## Br in I4/mmm
PBEsol+D3(BJ) results
average volume per atom: 26 Å^3/atom
experiment: Br (Cmce): volume 32.57 Å³/atom (123 K, diffraction)